First-principles data

| Formula | Symmetry | System | Method | Remark | Result | expt. |
|---|---|---|---|---|---|---|
| SnRe₄Y₂GeC₂ | Amm2 | - | PET-OMat-S (machine-learned potential) | - | Hill shear modulus 52.96 GPa; VRH-averaged elastic modulus E 144.4 GPa | - |
| TlCu2TaS4 | Ama2 | -2.4% biaxial strain in the (001) plane | CHGNet 0.3.0 (machine-learned potential) | - | strain energy 2.147 meV/atom; mean in-plane stress (negative in compression) -0.591 GPa | - |
| Y₅Si₃Ge | P6₃/mcm | - | PET-MAD-S 1.6 (machine-learned potential) | - | bulk modulus K 63 GPa | - |
| VCr3F12 | I4/mmm | - | PBE+U | - | lattice constant a 7.783 Å; cell length c 7.816 Å | - |
| CoPd | P4/mmm | - | revPBE | - | DOS within ~0.2 eV of E_F 1.181 states/eV per atom; mean magnitude of the group velocity on the Fermi surface 3.245 10⁵ m/s; spin polarisation near the Fermi level -76.17 %; maximum site-projected spin moment 1.942 μ_B | CoPd (alloy, Fm-3m): ordered moment 2 μB (for Co, neutron diffuse scattering) |
| titanium nitride | - | +1.5% isotropic strain within the (001) plane | GFN1-xTB (tight binding) | - | average volume per atom 9 Å³ per atom | unstrained TiN (Fm-3m): volume 9.51 Å³/atom (diffraction) |
| W₂Nb₂S₇Se | P3m1 | -3% [1-100] uniaxial strain | PBE+D3(BJ) | - | DOS within ~0.4 eV of E_F 0.367 states/eV per atom; strain energy 10.14 meV/atom; tension-positive uniaxial stress -5.827 GPa | - |
| fluorite-type barium bromide | Fm-3m | - | HSE06@PBE | - | calculated electronic band gap 5.6 eV | - |
| IrCuAl6 | P-6m2 | at 5 GPa | revTPSS | - | DOS within ~0.2 eV of E_F 0.316 states/eV per atom | - |
| NbInS₄ | P-6m2 | +1% [11-20] uniaxial strain | PBE+D3(BJ) | - | strain averaged over the two transverse directions -0.427 % | - |
| TiHfSr₂O₆ | I4/m | - | PBE | without LO-TO splitting | highest phonon wavenumber at q = 0 (without LO–TO splitting) 796 1/cm | - |
| WTi3O8 | Cmmm | - | PBE | - | average volume per atom 11 Å³ per atom | - |
| Pt3PdSi4 | Pm | - | PBEsol | - | shortest Pd–X distance (X in the first shell) 2.426 Å; d_max from Pd to its first coordination shell 2.887 Å | - |
| Ga₂InBN₄ | Cm | 10 GPa | LAK | - | electron effective mass m* 0.26 mₑ | - |
| L12 Ni₃Ti | Pm-3m | - | revPBE | - | mean magnitude of the group velocity on the Fermi surface 2.468 10⁵ m/s | - |
| Co₂PtSnO₄ | C2/m | - | PET-OMAD-S (machine-learned potential) | - | average volume per atom 11 Å³ per atom | - |